DFT results

## ordered Eu<sub>2</sub>SnSi<sub>1.5</sub>Ge<sub>0.5</sub> (space group No. 38)
PBE+U results
maximum atom-resolved spin moment: 6.730 μB

## Al<sub>2</sub>YLaO<sub>6</sub> (space group No. 121)
WC results
remark: doubtful
m<sub>h</sub>* (harmonic average over directions): 1.077 m0

## Nb<sub>4</sub>AgLuO<sub>12</sub> (space group No. 2)
PBEsol results
computed minimum direct energy gap: 2.389 eV

## alpha-germanium telluride, ε<sub>biax</sub> = +1.6% in the (11-20) plane
PET-OMat-S (machine-learned potential) results
minimum optical phonon frequency ω<sub>min</sub> at the Γ point (imaginary modes negative): 98.19 cm^-1

## cubic rubidium magnesium fluoride
PBEsol results
crystal density: 4.153 g/cm3
average nearest-neighbour interatomic distance: 2.195 angstrom
a: 4.055 angstrom
average Rb-site bond length (12 nearest neighbors): 2.867 angstrom

## gray antimony (Sb), ε<sub>biax</sub> = +2% in the (0001) plane, all other strains zero
SevenNet-0 (machine-learned potential) results
minimum optical phonon frequency ω<sub>min</sub> at the Γ point (imaginary modes negative): 90.19 cm^-1

## B<sub>3</sub>Al<sub>5</sub>N<sub>8</sub> (space group No. 6)
SevenNet-0 (machine-learned potential) results
Voigt–Reuss–Hill shear modulus: 105.6 GPa
VRH-averaged elastic modulus E: 276.1 GPa
Poisson's ratio (Hill): 0.307
calculated Vickers hardness (empirical relation): 15.95 GPa
polycrystalline longitudinal sound velocity: 10.74 km s⁻¹
polycrystalline transverse sound velocity: 5.665 km s⁻¹

## Ni<sub>3</sub>PdRu<sub>4</sub>Si<sub>4</sub> (space group No. 6), ε_[010] = -0.5%, uniaxial
PBEsol results
near-Fermi-level density of states (DOS, window half-width ≈ 0.4 eV): 0.715 states/eV per atom
elastic strain energy: 0.272 meV per atom
applied uniaxial stress (σ > 0 for tension): -1.321 GPa

## ZnMg<sub>5</sub>S<sub>6</sub> (space group No. 12)
PBEsol results
V/N: 17 Å³ per atom

## InNaH<sub>4</sub> (space group No. 166)
PBEsol results
computed band gap: 0.0 eV

## β-silicon nitride, ε<sub>biax</sub> = -1% in the (0001) plane
PBEsol results
remark: doubtful
m<sub>e</sub>*: 0.49 m0
measured: Si3N4 (amorphous): electron mass = 0.5 m_e (film, approximate value)

## Pb<sub>2</sub>CGe (space group No. 8)
PBEsol results
computed band gap: 0.0 eV

## ordered CsAl<sub>0.5</sub>Ga<sub>0.5</sub>S<sub>2</sub> (space group No. 5), ε<sub>biax</sub> = +2.4% in the (001) plane
PBEsol results
remark: doubtful
m<sub>h</sub>* (harmonic average over directions): 2.410 m0

## Al<sub>2</sub>LuTiO<sub>6</sub> (space group No. 123)
PBE results
near-Fermi-level density of states (DOS, window half-width ≈ 0.2 eV): 0.308 states/eV per atom
spin polarization near the Fermi level: 100 %
maximum atom-resolved spin moment: 0.985 μB

## GaBAsSb (space group No. 160)
HSE06 results
computed band gap: 0.0 eV

## IrRuGeSi (space group No. 99)
PBEsol results
a: 2.899 angstrom
lattice parameter c: 6.369 angstrom
crystal density: 12.22 g/cm3
average nearest-neighbour interatomic distance: 2.537 angstrom
shortest Ru nearest-neighbour distance: 2.486 angstrom
maximum distance from Ru to its first-shell neighbors: 2.901 angstrom

## ordered GaTe<sub>0.25</sub>Se<sub>0.25</sub>S<sub>0.5</sub> (space group No. 156)
r2SCAN+D3(BJ) results
m<sub>h</sub>* (harmonic average over directions): 0.271 m0

## CrNb<sub>3</sub>Ti<sub>2</sub>N<sub>6</sub> (space group No. 8)
PBE results
V/N: 10 Å³ per atom

## LaAu<sub>3</sub>SiAl (space group No. 10), ε_[100] = -3%, uniaxial
optB88-vdW results
V/N: 20 Å³ per atom

## Sn<sub>4</sub>Pd<sub>3</sub>Au (space group No. 12), at the lattice parameters of AuCu<sub>3</sub>Sn<sub>4</sub>
PBEsol results
near-Fermi-level density of states (DOS, window half-width ≈ 0.2 eV): 0.368 states/eV per atom

## HfTiO4 (space group Pc), -1.5% biaxial strain in the (010) plane
PET-OMat-S (machine-learned potential) results
elastic strain energy: 6.430 meV per atom
mean in-plane stress σ<sub>∥</sub> (positive = tensile): -6.314 GPa

## In4As3P (space group P-43m)
HSE06 results
computed band gap: 0.4 eV

## NbVAs<sub>2</sub>Cl<sub>2</sub> (space group No. 10), ε<sub>biax</sub> = +2% in the (010) plane
r2SCAN results
remark: doubtful: the average over energy may be far from the value at the Fermi level itself, and can even change the other way
near-Fermi-level density of states (DOS, window half-width ≈ 0.4 eV): 0.334 states/eV per atom

## spinel magnesium chromite, at the lattice parameters of MgTi<sub>2</sub>O<sub>4</sub>
CHGNet 0.3.0 (machine-learned potential) results
bulk elastic modulus: 130 GPa
measured: MgCr2O4 (Fd-3m): bulk modulus = 198.2 GPa (powder, synchrotron XRD in diamond-anvil cell to 10 GPa)

## Cu<sub>2</sub>FCl (space group No. 123)
PET-MAD-S 1.6 (machine-learned potential) results
elastic constant C<sub>11</sub>: 72.05 GPa
elastic constant C<sub>12</sub>: 68.19 GPa
elastic constant C<sub>13</sub>: 72.71 GPa
elastic constant C<sub>33</sub>: 162.0 GPa
elastic constant C<sub>44</sub>: -3.45 GPa

## ordered Ta<sub>1.5</sub>Nb<sub>0.5</sub>O<sub>5</sub> (space group No. 6), ε<sub>biax</sub> = +1.2% in the (001) plane
LDA results
elastic strain energy: 0.863 meV per atom
mean in-plane stress σ<sub>∥</sub> (positive = tensile): 0.694 GPa

## ordered Ta<sub>0.5</sub>Nb<sub>0.5</sub>Sb (space group No. 44), ε<sub>biax</sub> = +1.6% in the (100) plane, all other strains zero
PBEsol results
average nearest-neighbour interatomic distance: 2.796 angstrom
shortest Nb nearest-neighbour distance: 2.791 angstrom
maximum distance from Nb to its first-shell neighbors: 2.806 angstrom

## MoCrN<sub>2</sub> (space group No. 194)
PBE results
remark: doubtful
a: 2.813 angstrom
lattice parameter c: 10.72 angstrom
crystal density: 7.951 g/cm3
average nearest-neighbour interatomic distance: 2.091 angstrom

## Sn<sub>3</sub>Sr<sub>2</sub>BaO<sub>9</sub> (space group No. 123)
PBEsol results
m<sub>e</sub>*: 0.19 m0

## boron nitride (BN) (space group No. 42), ε<sub>biax</sub> = -1.5% in the (010) plane
LDA results
V/N: 9 Å³ per atom
measured: unstrained BN (F-43m): volume = 5.91 Å³/atom (diffraction)

## ordered SnGe<sub>1.5</sub>Si<sub>0.5</sub>N<sub>4</sub> (space group No. 8)
vdW-DF-cx results
remark: doubtful: it includes the strain energy of another functional's geometry
E<sub>form</sub>: -0.2 eV/atom

## V<sub>2</sub>CN (space group No. 123), ε<sub>biax</sub> = -0.8% in the (110) plane
PBE results
out-of-plane strain normal to (110): 0.365 %